Simulation summary

Zr2Al in I4/mcm
functional: DFT-r2SCAN
average volume per atom: 21.0 Å3/atom

Mg2Ge2P3N in C2
functional: DFT-r2SCAN
average volume per atom: 18.8 Å3/atom

SrMg2SnSi in I4mm
functional: DFT (LDA)
average volume per atom: 24.1 Å3/atom

In4NAs2Bi in I-4
functional: DFT (LDA)
average volume per atom: 25.7 Å3/atom

InAuSn in F-43m
functional: DFT-HSE06
average volume per atom: 24.5 Å3/atom

FeAl in Imma, at 2 gigapascals
functional: DFT-HSE06
remark: doubtful: it relaxed to a cell whose proportions differ from the given one's by over 8%
average volume per atom: 13.1 Å3/atom
lab value: FeAl (Pm-3m) at ambient pressure: volume = 12.32 Å³/atom (diffraction)

Ge3C in P63mc
functional: DFT (LDA)
average volume per atom: 16.6 Å3/atom

Sc2TeSe3 in P-4m2
functional: DFT-PBEsol
average volume per atom: 21.4 Å3/atom

Y2S3 in P-3m1
functional: DFT-PBEsol
average volume per atom: 22.6 Å3/atom
lab value: Y2S3 (P21/m): volume = 23.57 Å³/atom (293 K, diffraction)

ScInAlN3 in P3m1
functional: DFT-r2SCAN
average volume per atom: 10.8 Å3/atom

K2HfCl2I4 in C2/m, under uniaxial strain of +2.4% in the [001] direction
functional: SevenNet-0 (machine-learned potential)
average volume per atom: 40.1 Å3/atom

ZnTe in R3m
functional: SevenNet-0 (machine-learned potential)
average volume per atom: 29.6 Å3/atom
lab value: ZnTe (F-43m): volume = 28.22 Å³/atom (diffraction)